crystal, space group, case, functional, remark, result, experiment
rock-salt YN, Fm-3m, -, HSE06, -, calculated maximum bandgap in the neighbourhood of the Fermi energy 1.072 eV; calculated electronic gap between occupied and empty levels 1.072 eV, band gap = 1.5 eV
RuRh2Co2 intermetallic, #139, "(110) facet, 7.5 Å slab", GGA-PBEsol, -, mean NN distance 2.431 Å; film thickness (nucleus to nucleus) 5.566 Å; closest atom–atom distance 2.300 Å, -
CuHfZr intermetallic, #12, -, GGA-PBEsol, -, density of states within about 0.4 eV of the Fermi energy 0.988 states/eV per atom; ΔE_mix vs. C2/m CuZr2 and C2/m CuHf2 5.220 meV per atom, -
CGe2Si, #8, "Ga_{Ge} (next to 3 C and 1 Ge), 6.25% Ga-doped", revPBE+D3(BJ), -, density of states within about 0.4 eV of the Fermi energy 0.166 states/eV per atom, -
GeHfO8SnZr, #6, -, GGA-PBEsol, -, ε∞ (isotropic average) 4.767; directionally averaged long-wavelength refractive index 2.183, -
strontium nitride chloride, #166, "C_{N}, biaxial ε∥ = +1% on (0001), doping level 1/7", SevenNet-0 (machine-learned potential), -, energy of substitution 3.05 eV, -
hexagonal cadmium telluride, -, -, GGA-PBEsol, -, volume 34.2 Å³ per atom, CdTe (F-43m): volume = 34.01 Å³/atom (diffraction)
CoGeNi3Si3, #44, -, GGA-PBEsol, -, volume 11.6 Å³ per atom, -
MgCdSn2O6 (magnesium cadmium tin oxide), #146, "V_{Mg}^{×}, 40-atom host supercell", GGA-PBEsol, -, mean outward relaxation of the nearest neighbours around the defect 0.120 Å; maximum atomic displacement in the host lattice 0.150 Å, -
Hf3ZrN4 (hafnium zirconium nitride), #123, "V_{N}^{×} (next to 5 Hf and 1 Zr), 32-atom supercell, referenced to the pure elements", GGA-PBE, -, formation energy E_f 3.15 eV, -
CdHgS2 (cadmium mercury sulfide), #160, "Ga_{Hg}, 1 out of 7", r2SCAN+D4, -, calculated maximum bandgap in the neighbourhood of the Fermi energy 0.620 eV; calculated electronic gap between occupied and empty levels 0.000 eV, -
WMoC2, Pmm2, "neutral W vacancy, 32-atom cell", WC, -, density of states within about 0.4 eV of the Fermi energy 0.310 states/eV per atom, -
BaSrFe4P3Br3, Amm2, -, GGA-PBEsol, -, calculated band gap Eg 0.00 eV, -
Se2Te2TiZr, -, two-dimensional crystal, HSE03, "doubtful: the step to a band edge, which was taken from another method's bands, may not hold here", work function 4.95 eV, -
GdPt3 intermetallic, #221, "(111) facet, 4.7 Å slab", GGA-PBEsol, -, E_surf 1.61 J/m², -
δ-gallium selenide, #186, "two-dimensional crystal, 3 layers thick", r2SCAN+D3(BJ), -, electron affinity (EA) 3.82 eV, GaSe (phase not stated): electron affinity = 3.35 eV